With GGA-PBEsol, we obtain for Cu2ZnGa2S5 (Cm) a calculated band gap of 0.5 eV. With GGA-PBEsol, we obtain for InGaMgO4 (R3m) (+1.6% biaxial strain in the (0001) plane) an energy relative to the unstrained cell of 4.712 meV/atom and a mean in-plane stress, positive in tension of 4.122 GPa. Calculations on C₁₀H₁₂As₂ (#2) with PET-OMat-S+D3(BJ) (machine-learned potential) yield an energy of formation of 0.0 eV/atom. As measured, Mo (Im-3m) has a volume of 15.57 Å³/atom (diffraction). With PET-MAD-S 1.6 (machine-learned potential), we obtain for Mo (#225) a volume of 16 Å³/atom. Calculations on K₂CuAuI₆ (#139) with r²SCAN yield a median energy of the optical transitions of 1.331 eV. Calculations on Hf₄Al₃ (#191) with r²SCAN yield a volume of 19 Å³/atom. With r²SCAN, we obtain for BaAlBr₆ (#225) (under 1.5 GPa) a volume of 42 Å³/atom. In experiments on La5Ge4 (Pnma), the volume is 28.46 Å³/atom (diffraction). With GGA-PBEsol, we obtain for La₅Ge₄ (#12) a volume of 27 Å³/atom. Calculations on CaReF₆ (#148) (under uniaxial strain of -1.6% in the [0001] direction) with GGA-PBEsol (remark: doubtful: the cell may not be fully relaxed) yield an onset of strong absorption (10 per μm) of 5.683 eV, a reflectance at 589 nm of 4.104 %, a refractive index at 589 nm of 1.508, a refractive index at 193 nm of 1.563 and an extinction coefficient at 193 nm of 0.914. Calculations on Ag₂HgSiS₄ (#31) (-4.5% (001) biaxial strain) with PBE0 yield an onset of strong absorption (10 per μm) of 3.547 eV, a reflectance at 589 nm of 18.82 %, a refractive index at 589 nm of 2.532, an extinction coefficient at 589 nm of 0.000, a refractive index at 193 nm of 2.721 and an extinction coefficient at 193 nm of 1.412. With SevenNet-0 (machine-learned potential), we obtain for Cr3GeP (Cmcm) an energy of formation of -0.3 eV/atom. With GGA-PBEsol, we obtain for ordered CdS₀.₂₅Se₀.₂₅Te₀.₅ (#121) a volume of 30 Å³/atom. When Ba2BiTaO6 (R-3) is measured, the band gap is 3.2 eV (film, 40 nm, optical absorption). Calculations on rhombohedral Ba₂BiTaO₆ (under 6 GPa) with WC yield a calculated band gap of 2.3 eV. When RbBr (Fm-3m) is measured, the volume is 40.65 Å³/atom (diffraction). Calculations on RbBr (#160) with GGA-PBEsol yield a volume of 40 Å³/atom. With r2SCAN+D3(BJ), we obtain for Sr4Se3 (R-3m) an energy of formation of -2.0 eV/atom. With r²SCAN, we obtain for Zn₂Sn₂GeO₈ (#12) an energy of formation of -1.7 eV/atom. Calculations on Co₆Sn₅Al (#65) (+1.2% (010) biaxial strain) with r²SCAN yield a density of states within about 0.4 eV of the Fermi level of 0.243 states/eV per atom, a spin polarisation near the Fermi level of 14.16 %, a largest spin moment on one atom of 1.028 μB, an energy relative to the unstrained cell of 2.152 meV/atom and a mean in-plane stress, positive in tension of 1.813 GPa. With rVV10, we obtain for C₄H₁₂Si (#62) (under 4 GPa) a calculated smallest direct gap of 6.247 eV. Calculations on CaRhCoP2 (I-4m2) (+0.75% biaxial strain in the (100) plane) with r²SCAN yield a net moment of 0.2 μB/atom. With r²SCAN, we obtain for Zr₂MoSi₂ (#127) a volume of 17 Å³/atom. With r2SCAN+SOC, we obtain for HfTi₃SiC₂ (#63) a volume of 13 Å³/atom. Calculations on ordered Sn₀.₇₅Si₀.₂₅ (#44) with SOGGA yield an energy of formation of 0.1 eV/atom. Calculations on CeAu₂Si₂ (#139) (in the unit cell of CeCu₂Si₂) with GGA-PBEsol yield a mean distance to the nearest neighbour of 2.444 Å and a mean distance from the Au site to its 4 nearest neighbours of 2.425 Å. With WC, we obtain for ordered In₀.₂₅Al₀.₇₅As₀.₇₅P₀.₂₅ (#38) (sheared by +4.5% between the [100] and [001] axes) an onset of strong absorption (10 per μm) of 2.297 eV, a reflectance at 589 nm of 35.65 %, a refractive index at 589 nm of 3.938, an extinction coefficient at 589 nm of 0.309, a refractive index at 193 nm of 1.109 and an extinction coefficient at 193 nm of 2.549.